InNi2O4 [R-3m] / DFT-HSE06 / theoretical band gap Eg: 0.00 eV
Ti5ON4 [R-3m] / DFT-r2SCAN / theoretical band gap Eg: 0.00 eV
ZnSc2B6 [R-3m] / DFT-r2SCAN / theoretical band gap Eg: 0.00 eV
sodium rhenate(VII) (NaReO4) [Cmcm] / r2SCANh / theoretical band gap Eg: 5.77 eV
palladium diphosphide (PdP2) [C2/c] / DFT-HSE06 / theoretical band gap Eg: 0.97 eV [observed: band gap = 0.65 eV]
AlSnF5 [P212121] / r2SCAN0 / theoretical band gap Eg: 7.03 eV
LuS2 [Pnma] / vdW-DF3-opt2 / theoretical band gap Eg: 0.13 eV
ordered Ba0.8Sr0.2O [Cmcm] / DFT-HSE06 / theoretical band gap Eg: 3.45 eV
Al4Au3Pd [R3] / DFT-r2SCAN / theoretical band gap Eg: 0.00 eV
ReW2TaS8 [Cmcm] / HSE06+D3 / theoretical band gap Eg: 1.03 eV
InB3O6 [R-3] / DFT-r2SCAN / theoretical band gap Eg: 4.51 eV
CdHgSi2As4 [I-4] / DFT-r2SCAN / theoretical band gap Eg: 0.61 eV
CaF2 [Pnma] / DFT-HSE06 / theoretical band gap Eg: 10.02 eV [observed: CaF2 (Fm-3m): band gap = 12.0 eV]
BeCu2O3 [Pmmn] / r2SCAN+U+rVV10 / theoretical band gap Eg: 0.46 eV
InAu4Pt2 [I4/mmm] / DFT-r2SCAN / theoretical band gap Eg: 0.00 eV
cadmium tin diphosphide (CdSnP2) [P-4m2] / DFT-HSE06 / theoretical band gap Eg: 0.71 eV [observed: CdSnP2 (I-42d): band gap = 1.2 eV]
TiO2 [P2/m] / DFT-r2SCAN / theoretical band gap Eg: 2.81 eV [observed: TiO2 (anatase, I41/amd): band gap = 3.2 eV (bulk)]
thionyl difluoride (SOF2) [P2_1/c] / HSE06+D3 / theoretical band gap Eg: 6.98 eV
V2P3 [C2/m] / DFT-HSE06 / theoretical band gap Eg: 0.00 eV
VLiSe2 [P6_3/mmc] / DFT-HSE06 / theoretical band gap Eg: 1.52 eV
Co2Ca3O6 [R-3c] / DFT-r2SCAN / theoretical band gap Eg: 0.24 eV [observed: Co2Ca3O6 (R-3c): band gap = 1.55 eV (film, 100 nm, optical absorption)]
wurtzite beryllium monosulfide [P6_3mc] / DD-RSH-CAM / theoretical band gap Eg: 5.26 eV [observed: BeS (F-43m): band gap = 5.5 eV]
Al4Ga4Cu3Ni [P-43m] / DFT-PBEsol / theoretical band gap Eg: 0.00 eV
GaTi2Ge3 [C2] / DFT-r2SCAN / theoretical band gap Eg: 0.00 eV
monoclinic barium bismuth oxide [C2/m] / HSEsol / theoretical band gap Eg: 0.93 eV
InSbSi2Se6 [P-31c] / DFT-HSE06 / theoretical band gap Eg: 1.22 eV
BeZnSe2 [R3m] / G0W0 with spin-orbit coupling / theoretical band gap Eg: 3.77 eV
ReBa3N3 [P6_3/m] / DFT-HSE06 / theoretical band gap Eg: 0.00 eV
Au2Ag2SiSe4 [C2] / DFT-HSE06 / theoretical band gap Eg: 0.91 eV
ScTlSe2 [R-3m] / evGW0 / theoretical band gap Eg: 1.54 eV
AlSi7C7N [R3m] / DFT-HSE06 / theoretical band gap Eg: 1.66 eV
orthorhombic gadolinium orthoaluminate / DFT-r2SCAN / theoretical band gap Eg: 4.82 eV [observed: optical gap = 7.08 eV (host exciton energy)]